Within r2SCAN, tetragonal Sc4Rh3Sn (P4/mmm) is found to have a modulus of elasticity in shear of 50 GPa and an elastic modulus of 131 GPa.
Within r2SCAN, orthorhombic CdZrO3 (cadmium zirconate) (Pnma) is found to have an E_form of -2.7 eV/atom.
Y3Ni2RhSb3 (Imm2) was studied in r2SCAN, where its mean atomic volume equals 22 Å³/atom.
Within HSEsol, metacinnabar (mercury sulfide) is found to have a calculated energy gap of 0.3 eV. Measurements on HgS (F-43m) find an optical gap of 0.54 eV (film, absorption edge from transmission and reflection).
Within r²SCAN+rVV10, yttrium zirconate pyrochlore is found to have an E_form of -3.8 eV/atom. In experiments on Y2Zr2O7 (Fm-3m), the formation enthalpy is -985.18 kcal/mol, or -3.8838 eV/atom (298 K).
monoclinic TlYTeSe (P21/m) was studied in HSE06, where its calculated energy gap equals 1.7 eV.
Within r2SCAN, a (0001) slab of hexagonal Mn5Si3 (P63/mcm) is found to have a γ_surf of 1.7 J m⁻².
Within DD-r²SCANH with spin-orbit coupling, OsSi2P4 (Cm) is found to have a calculated energy gap of 1.0 eV.
trigonal Zn3B7As2N7 (P3) was studied in HSE06, where its calculated minimum direct energy gap equals 3.65 eV and its calculated band gap including spin-orbit coupling equals 3.51 eV.
Within r2SCAN, a (02-21) slab of rhombohedral YbCN2 (R-3m) is found to have an E_vac − E_F of 3.3 eV.
tetragonal Ti2Ru2Au2Al (I4/mmm) was studied in r2SCAN, where its modulus of elasticity in shear equals 86 GPa and its elastic modulus equals 226 GPa.
Within r2SCAN, rhombohedral Ir3Sb2Te6 (R-3) is found to have a bulk modulus B of 76 GPa.
Within PBEsol, Ti4W8Au3 (I4/mmm) is found to have a modulus of elasticity in shear of 104 GPa and an elastic modulus of 271 GPa.
Within HSE06, Ba4Sc2Hf2O11 (P4/mmm) is found to have a mean atomic volume of 15 Å³/atom.
Within r2SCAN, Zn8Ga4TaSb3N16 (P-4) (remark: with spin-orbit coupling) is found to have a decomposition energy (negative if stable) of 31 meV/atom.
LaYO2(CN2) (P2/m) was studied in r²SCAN+rVV10, where its net spin moment equals 0.0 Bohr magnetons per atom.
Within r²SCAN+rVV10, monoclinic GeSbO3(AsO4) (P21) is found to have a bulk modulus B of 62 GPa.
orthorhombic PaB2C (Pmma) was studied in r2SCAN, where its net spin moment equals 0.0 Bohr magnetons per atom.
triclinic Zr2MoO6 (P-1) was studied in r²SCAN+U, where its bulk modulus B equals 229 GPa.
Within r²SCAN, averaged at 300 K, over all directions, monoclinic LiCuAl2S4 (Pc) is found to have a direction-averaged hole mass of 5.55 m_0.
Within HSE06, rhombohedral NaBa7Bi3Te3 (R3) is found to have a calculated energy gap of 1.5 eV.
Within HSEsol, triclinic CuCd2(BF4)2F6 (P-1) is found to have a mean atomic volume of 13 Å³/atom.
Li9CuIn4F24 (R-3) was studied in HSE06+D3, where its E_form equals -2.7 eV/atom.
Within r2SCAN, trigonal Ti8CdB14Sb (P-3m1) is found to have a mass density of 5.22 g/cm^3, a decomposition energy (negative if stable) of 39 meV/atom, an atomisation energy per atom of 6.31 eV/atom and a N(E_F) of 0.18 per eV per atom.